spinel Cr2S4Zn; RPBE; volume: 19 A^3/atom; vs experiment: volume = 17.72 Å³/atom (diffraction)
euclase (AlBeHO5Si); DFT-HSE06; static dielectric constant ε0: 6; vs experiment: static permittivity = 6.64 (a mean over directions, by parallel-plate capacitance, on a single crystal)
Cd4I3P2 (space group Pbca); revPBE; enthalpy of formation: -0.3 eV/atom
KTP-type AsKO5Ti; RPBE; calculated direct band gap: 3.18 eV; vs experiment: optical gap = 3.15 eV (along c, polarized transmission)
spinel MnO4V2; DFT-HSE06; enthalpy of formation: -2.6 eV/atom
quartz-type GeO2; r2SCAN+D3; enthalpy of formation: -1.8 eV/atom; vs experiment: formation enthalpy = -557.82 kJ/mol (hexagonal, 298 K)
LuNi (space group Pnma); vdW-DF3-opt2; length of lattice vector a: 6.819 Å; unit cell dimension b: 4.052 Å; unit cell dimension c: 5.281 Å
rock-salt RbF (space group Fm-3m); DFT-r2SCAN; frequency of the q = 0 transverse optical mode: 157 cm-1; vs experiment: zone-centre TO phonon = 156 cm⁻¹ (infrared reflectivity oscillator fit)
hcp Er; DFT (LDA); volume: 28 A^3/atom; vs experiment: volume = 30.50 Å³/atom (43 K, diffraction)
I4SeTl6 (space group P4/mnc); BEEF-vdW; volume: 44 A^3/atom; vs experiment: volume = 37.04 Å³/atom (diffraction)
ZnSc2S4 (space group Fd-3m); DFT-PBE; length of lattice vector a: 10.540 Å; vs experiment: a = 10.483 Å (spinel)
Ge3Nb5 (space group I4/mcm); RPBE; enthalpy of formation: -0.5 eV/atom